{"formula": "TiCu2Ge", "sg": "P4/mmm", "xc": "DFT-PBEsol", "density of states within about 0.2 eV of the Fermi level [states/eV per atom]": 0.625, "mean Fermi velocity [10⁵ m/s]": 3.471, "shear modulus (Hill average) [GPa]": 64.31, "Young's modulus (Hill average) [GPa]": 168.6, "elastic constant C11 [GPa]": 213.8, "elastic constant C12 [GPa]": 139.0}
{"formula": "Zr2GaSb3", "sg": "P-4m2", "xc": "DFT (r2SCAN)", "resistivity from phonons at 300 K (in the basal plane) [μΩ cm]": 22.46, "resistivity from phonons at 300 K (along c) [μΩ cm]": 150.9, "electron-phonon coupling constant λ": 0.409, "electrons' mean free path at 300 K [nm]": 8.066}
{"formula": "Mg2B", "sg": "R-3m", "xc": "r2SCAN+D3(BJ)", "density of states within about 0.2 eV of the Fermi level [states/eV per atom]": 0.290, "Drude plasma energy (mean over directions) [eV]": 5.919, "Drude plasma energy (in the basal plane) [eV]": 6.280, "Drude plasma energy (along c) [eV]": 5.124, "resistivity times mean free path, ρλ (mean over directions) [10⁻¹⁶ Ω m²]": 13.51, "resistivity times mean free path, ρλ (in the basal plane) [10⁻¹⁶ Ω m²]": 12.47}
{"formula": "Be2HgSSe2", "sg": "Cmc2_1", "xc": "PET-MAD-S 1.6 (machine-learned potential)", "lowest optical phonon at the zone centre (negative if imaginary) [cm⁻¹]": 40.90}
{"formula": "Ga4AlNSb4", "sg": "R3m", "xc": "SevenNet-0 (machine-learned potential)", "remark": "without LO-TO splitting", "highest zone-center phonon [cm⁻¹]": 566}
{"formula": "BaAl2S2Se2", "sg": "Cccm", "xc": "DFT (r2SCAN)", "remark": "without LO-TO splitting", "highest zone-center phonon [cm⁻¹]": 483}
{"formula": "cubic ZrC", "case": "ε_[111] = -1%, uniaxial", "xc": "DFT (r2SCAN)", "density of states within about 0.2 eV of the Fermi level [states/eV per atom]": 0.132, "energy relative to the unstrained cell [meV/atom]": 1.651, "uniaxial stress, positive in tension [GPa]": -4.047}
{"formula": "BaAu2Ni", "sg": "R-3m", "xc": "hybrid DFT (HSE06)", "formation energy [eV per atom]": -0.3}
{"formula": "K2ZnGeO4", "sg": "I-4", "case": "lattice parameters set to K2CdGeO4 values", "xc": "hybrid DFT (HSE06)", "calculated band gap [eV]": 4.3}
{"formula": "La5YSnSiC2", "sg": "Immm", "xc": "hybrid DFT (HSE06)", "density of states within about 0.4 eV of the Fermi level [states/eV per atom]": 0.405, "shear modulus (Hill average) [GPa]": 49.00, "Young's modulus (Hill average) [GPa]": 119.4, "highest zone-centre vibration of the computed cell [cm⁻¹]": 440.1, "Poisson's ratio (Hill average)": 0.218, "longitudinal speed of sound in a polycrystal [km/s]": 4.800}
{"formula": "BeGaAlTe4", "sg": "I-4", "xc": "PET-MAD-S 1.6+D3(BJ) (machine-learned potential)", "lowest optical phonon at the zone centre (negative if imaginary) [cm⁻¹]": 74.15}
{"formula": "AgZnSO4F", "sg": "C2/c", "xc": "CAM-B3LYP", "calculated band gap [eV]": 7.8}
{"formula": "Ge3Sn2SeTe4", "sg": "I4mm", "xc": "DFT-PBEsol", "volume [Å³ per atom]": 27}
{"formula": "TiRh4Zn2Ga", "sg": "P4/mmm", "xc": "DFT (r2SCAN)", "phonon-limited resistivity at 300 K [μΩ cm]": 8}
{"formula": "Heusler LuPd2Sn", "xc": "vdW-DF-cx", "density of states within about 0.2 eV of the Fermi level [states/eV per atom]": 0.442, "mean Fermi velocity [10⁵ m/s]": 5.784}
{"formula": "Ga5Al2SbAs6", "sg": "R3m", "case": "ε_[11-20] = +2%, uniaxial", "xc": "DFT (r2SCAN)", "remark": "without LO-TO splitting", "highest zone-center phonon [cm⁻¹]": 376}
{"formula": "NaAuBaTeSe", "sg": "P2", "case": "under uniaxial strain of -2.4% in the [010] direction, other dimensions fixed", "xc": "DFT-PBEsol", "energy relative to the unstrained cell [meV/atom]": 2.234, "uniaxial stress, positive in tension [GPa]": -0.954}
{"formula": "In3GaAl2N6", "sg": "P3m1", "xc": "TASK", "hole mass (harmonic mean over directions) [m_e]": 0.605}
{"formula": "SnH", "sg": "R-3m", "xc": "HSE06+D3", "remark": "doubtful: it relaxed to a cell whose proportions differ from the given one's by over 8%", "calculated band gap [eV]": 0.7}
{"formula": "PdGa", "sg": "Pm-3m", "xc": "PET-OMat-S (machine-learned potential)", "volume [Å³ per atom]": 15, "experiment": "PdGa (P213): volume 14.68 Å³/atom (295 K, diffraction)"}
{"formula": "VMn3In2C2", "sg": "P3m1", "xc": "optPBE-vdW", "formation energy [eV per atom]": -0.1}
{"formula": "ScGe2InSeS4", "sg": "Cm", "xc": "DFT (r2SCAN)", "remark": "doubtful", "hole mass (harmonic mean over directions) [m_e]": 0.351}
{"formula": "BaAgZnAl2", "sg": "Imm2", "xc": "BLYP", "density of states within about 0.2 eV of the Fermi level [states/eV per atom]": 0.637}
{"formula": "C3Si2", "sg": "Imm2", "xc": "DFT (r2SCAN)", "formation energy [eV per atom]": 0.4}
{"formula": "Cu2PbO2", "sg": "C2/c", "xc": "HISS", "calculated smallest direct gap [eV]": 2.512, "experiment": "band gap 1.7 eV (powder, optical measurement)"}
{"formula": "B3 AlP", "case": "under biaxial strain of +3% in the (111) plane", "xc": "DFT-PBEsol", "volume [Å³ per atom]": 21}
{"formula": "Nb3Ti2Mo4", "sg": "P-3m1", "xc": "DFT-PBEsol", "remark": "without LO-TO splitting", "highest zone-center phonon [cm⁻¹]": 262}
{"formula": "RbLi2ScAs2", "sg": "P-3m1", "xc": "AM05", "hole mass (harmonic mean over directions) [m_e]": 0.452}
{"formula": "Al4NAs3", "sg": "Amm2", "case": "under biaxial strain of +0.5% in the (001) plane", "xc": "DFT (r2SCAN)", "volume [Å³ per atom]": 19}
{"formula": "SrCa2LaIr", "sg": "P4/mmm", "xc": "LDA+SOC", "density of states within about 0.2 eV of the Fermi level [states/eV per atom]": 0.764}
{"formula": "LiBiF4", "sg": "I4_1/amd", "xc": "DFT-PBEsol", "hole mass (harmonic mean over directions) [m_e]": 3.266}
{"formula": "MgAuF4", "sg": "P21/c", "xc": "hybrid DFT (HSE06)", "formation energy [eV per atom]": -2.1}